{"formula": "Ni4Ta7VO24", "sg": "No. 1", "case": "(2-10) surface plane", "xc": "r2SCAN+U", "remark": "may be polar", "specific surface energy [J m⁻²]": 1.16}
{"formula": "Ca5Y2O7", "sg": "I4/mmm", "xc": "HSE06 hybrid DFT", "calculated band-gap energy [eV]": 0.00}
{"formula": "KCaSb", "sg": "No. 216", "xc": "r2SCAN+rVV10", "volume [Å^3/atom]": 38.5}
{"formula": "CaGd5Y2N8", "sg": "No. 139", "xc": "r2SCAN meta-GGA", "incompressibility [GPa]": 153}
{"formula": "ScZrP2", "sg": "No. 141", "xc": "r2SCAN meta-GGA", "density [g/cm3]": 4.43, "E_hull (compound itself excluded from the hull) [meV/atom]": 4, "cohesive energy per atom [eV per atom]": 5.75, "N(E_F) [per eV per atom]": 0.36}
{"formula": "Cs3WAsSe3", "sg": "No. 62", "xc": "r2SCAN meta-GGA", "modulus of rigidity (G) [GPa]": 5, "E [GPa]": 15}
{"formula": "FeNi6Al", "sg": "No. 123", "case": "(112) surface plane", "xc": "r2SCAN meta-GGA", "adsorption energy of intact H2O (r²SCAN) [eV]": -0.46}
{"formula": "Ba2SrSiO5", "sg": "I4/mcm", "xc": "HSE06 hybrid DFT", "formation energy from the elements [eV per atom]": -2.93}
{"formula": "Ga3AlO6", "sg": "Pna21", "xc": "r2SCAN+rVV10", "E_hull (compound itself excluded from the hull) [meV/atom]": 15}
{"formula": "La4Mg7Ge6", "sg": "No. 12", "xc": "r2SCAN meta-GGA", "formation energy from the elements [eV per atom]": -0.67}
{"formula": "Cs3TiS3", "sg": "No. 64", "xc": "r2SCAN meta-GGA", "density [g/cm3]": 3.64, "E_hull (compound itself excluded from the hull) [meV/atom]": -6, "cohesive energy per atom [eV per atom]": 3.75}
{"formula": "Ni4PtO6", "sg": "No. 70", "xc": "r2SCAN+U", "incompressibility [GPa]": 171}
{"formula": "Cs8PdI6", "sg": "No. 139", "case": "neutral I vacancy", "xc": "r2SCAN+rVV10", "change in total supercell magnetisation on introducing a vacancy [μB]": 1}
{"formula": "tetragonal rutile stannic oxide", "case": "(100) surface plane", "xc": "r2SCAN+rVV10", "specific surface energy [J m⁻²]": 1.69}
{"formula": "L12 LaPd3", "xc": "r2SCAN meta-GGA", "net magnetization [Bohr magnetons per atom]": 0.00}
{"formula": "LiIn5Se4S4", "sg": "No. 216", "xc": "r2SCAN+rVV10", "density [g/cm3]": 5.00, "E_hull (compound itself excluded from the hull) [meV/atom]": 1, "cohesive energy per atom [eV per atom]": 3.55}
{"formula": "ZrOSe", "sg": "No. 198", "xc": "r2SCAN meta-GGA", "density [g/cm3]": 6.19, "E_hull (compound itself excluded from the hull) [meV/atom]": 34, "cohesive energy per atom [eV per atom]": 6.31}
{"formula": "MgNb4C2", "sg": "No. 194", "case": "neutral C vacancy", "xc": "r2SCAN meta-GGA", "change in total supercell magnetisation on introducing a vacancy [μB]": 0.00}
{"formula": "Sc6Se5S", "sg": "No. 12", "case": "(10-1) surface plane", "xc": "r2SCAN meta-GGA", "WF [eV]": 2.94}
{"formula": "Ra2InSb2F", "sg": "No. 132", "case": "(110) surface plane", "xc": "r2SCAN meta-GGA", "specific surface energy [J m⁻²]": 0.47}
{"formula": "Zr3Ru2OsB3", "sg": "Amm2", "case": "(011) surface", "xc": "r2SCAN meta-GGA", "specific surface energy [J m⁻²]": 2.82}
{"formula": "ordered BaTe0.5Se0.5", "sg": "No. 166", "xc": "r2SCAN+rVV10", "modulus of rigidity (G) [GPa]": 21, "E [GPa]": 52}
{"formula": "CrFe3Co4", "sg": "No. 166", "xc": "r2SCAN meta-GGA", "incompressibility [GPa]": 209}
{"formula": "Ti13B12", "sg": "No. 65", "xc": "r2SCAN meta-GGA", "volume [Å^3/atom]": 11.4}
{"formula": "FeSn(BO3)2", "sg": "No. 148", "xc": "r2SCAN meta-GGA", "density [g/cm3]": 4.95, "E_hull (compound itself excluded from the hull) [meV/atom]": 7, "cohesive energy per atom [eV per atom]": 5.86}
{"formula": "NaGdIn11Al3F24", "sg": "No. 65", "xc": "r2SCAN meta-GGA", "density [g/cm3]": 4.81, "E_hull (compound itself excluded from the hull) [meV/atom]": 168, "cohesive energy per atom [eV per atom]": 4.19}
{"formula": "orthorhombic lanthanum indium oxide", "case": "H in an interstitial position", "xc": "r2SCAN meta-GGA", "ΔV_rel(H_i) [Å3]": 12.9, "total magnetic moment of the cell with one extra H atom relative to the pristine cell [μB]": 0.00}
{"formula": "copper zinc tin sulfide", "sg": "No. 121", "xc": "HSE06 hybrid DFT", "calculated band-gap energy [eV]": 1.19}
{"formula": "indium(II) sulfide", "sg": "No. 58", "experiment": "smallest direct gap = 2.58 eV (orthorhombic, single crystal, 10 K, optical absorption), band gap = 1.9 eV (single crystal, 300 K, optical measurements)", "xc": "HSE06 hybrid DFT", "calculated E_g (direct) [eV]": 2.55, "calculated E_g^SOC [eV]": 2.20}
{"formula": "Tl4WO5", "sg": "I4", "xc": "r2SCAN+U", "density [g/cm3]": 9.85, "E_hull (compound itself excluded from the hull) [meV/atom]": -2}
{"formula": "Cu2BeGeSe4", "sg": "I-42m", "xc": "r2SCAN+rVV10", "incompressibility [GPa]": 75}
{"formula": "ThNiCu2", "sg": "R-3m", "case": "(10-11) surface, no spin", "xc": "r2SCAN meta-GGA", "specific surface energy [J m⁻²]": 1.51}